According to GGA-PBE, Ta2TiCN2 in Amm2 has a ΔE_f of -0.90 eV atom⁻¹.

At the PET-MAD-S 1.6 (machine-learned potential) level, tetragonal FSi₂Y₃ in P4̄m2 shows a ΔE_f of -1.24 eV atom⁻¹.

According to vdW-DF-C09, tetragonal O₄TiV in I4̄m2 (initial space group Imm2) (remark: doubtful: it includes the strain energy of another functional's geometry) has a ΔE_f of -2.96 eV atom⁻¹.

According to PBE+D3(BJ), ZnCdSn2O6 in Cm (remark: doubtful: it includes the strain energy of another functional's geometry) has a ΔE_f of -1.47 eV atom⁻¹.

At the GGA-PBEsol level, Sc4In3AlN8 in Pm shows a ΔE_f of -1.09 eV atom⁻¹.

At the optB88-vdW level, Cs4InNbBr12 in R-3m shows a ΔE_f of -1.70 eV atom⁻¹.

At the GGA-PBEsol level, rhombohedral Ga₅InP₆ in R3 shows a ΔE_f of -0.35 eV atom⁻¹.

At the GGA-PBEsol level, Li2Mg3As2S in P4/mmm (remark: doubtful: it includes the strain energy of another functional's geometry) shows a ΔE_f of -0.80 eV atom⁻¹.

According to SevenNet-0 (machine-learned potential), tetragonal CdO₂Sn in P4mm (remark: doubtful: it includes the strain energy of another functional's geometry) has a ΔE_f of -1.04 eV atom⁻¹.

At the MACE-MPA-0+D3(BJ) (machine-learned potential) level, rhombohedral AlGa₂InO₆ in R3 shows a ΔE_f of -2.28 eV atom⁻¹.

According to rev-vdW-DF2, WMoSSe3 in P3m1 has a ΔE_f of -0.70 eV atom⁻¹.

At the GGA-PBEsol level, W2MoCrN4 in P-3m1 (remark: doubtful) shows a ΔE_f of -0.56 eV atom⁻¹.

According to SevenNet-0 (machine-learned potential), orthorhombic AlI₈Mg₂Tl in Cmmm has a ΔE_f of -0.88 eV atom⁻¹.

According to PW91, rhombohedral GeSeSn₄Te₄ in R3m has a ΔE_f of -0.31 eV atom⁻¹.

According to GGA-PBE, rhombohedral Ge₃N₈Si₃ in R3̄m (remark: doubtful: it includes the strain energy of another functional's geometry) has a ΔE_f of -0.43 eV atom⁻¹.

According to GGA-PBE, trigonal CdMnS₂ in P3m1 has a ΔE_f of -0.57 eV atom⁻¹.

At the r2SCAN meta-GGA level, tetragonal Al₂LuO₆Y in P4/mmm (remark: doubtful: it includes the strain energy of another functional's geometry) shows a ΔE_f of -3.54 eV atom⁻¹.

At the r²SCAN+rVV10 level, trigonal MoSSe₃Ti in P3m1 (remark: doubtful: it includes the strain energy of another functional's geometry) shows a ΔE_f of -0.99 eV atom⁻¹.

At the MACE-MPA-0 (machine-learned potential) level, tetragonal AlLa₂O₆Ru in P4/mmm shows a ΔE_f of -2.78 eV atom⁻¹.

According to SevenNet-0 (machine-learned potential), orthorhombic sodium trifluorozincate in Pnma has a ΔE_f of -2.49 eV atom⁻¹. Experiment gives it a formation enthalpy of -2.785 eV/atom (powder, 298 K, solution calorimetry in nitric acid).

According to r2SCAN meta-GGA, an ultrathin sheet of MoPtSe₂Te₂ (remark: doubtful: a missing or small moment may come from starting with too little spin, or none) has a ΔE_f of -0.27 eV atom⁻¹.

According to rVV10, monoclinic CrMo₃O₁₂ in Pm has a ΔE_f of -1.98 eV atom⁻¹.

At the GGA-PBEsol level, spinel cadmium aluminum selenide shows a ΔE_f of -0.77 eV atom⁻¹.

At the GGA-PBE level, monoclinic ClN₂PTa₂ in Pc shows a ΔE_f of -0.70 eV atom⁻¹.